Calculated properties

With DFT (r2SCAN), we obtain for Zr4Ta2C5 in No. 12 a volume per atom of 13.5 A^3/atom.
In experiments on MgLa2Cu2 (P4/mbm), the volume is 24.86 Å³/atom (diffraction). Calculations on MgLa2Cu2 in No. 127 with DFT (PBEsol) yield a volume per atom of 23.6 A^3/atom.
Calculations on Co4AgAl5 in No. 123 with DFT (PBEsol) yield a volume per atom of 12.2 A^3/atom.
With DFT (r2SCAN), we obtain for Cr2Co2Ni3Pt in Fmmm (remark: doubtful) a volume per atom of 11.7 A^3/atom.
Calculations on CuAg6Pd5Sn4 in No. 42 with DFT (PBEsol) yield a volume per atom of 16.6 A^3/atom.
With BEEF-vdW, we obtain for Mg4Nb4Fe3RuNi4 in No. 215 a volume per atom of 14.3 A^3/atom.
With MS1, we obtain for Ta4GaTe4S4 in F-43m a volume per atom of 24.7 A^3/atom.
Calculations on Y2Pd6Si in R-3m with DFT (r2SCAN) yield a volume per atom of 17.5 A^3/atom.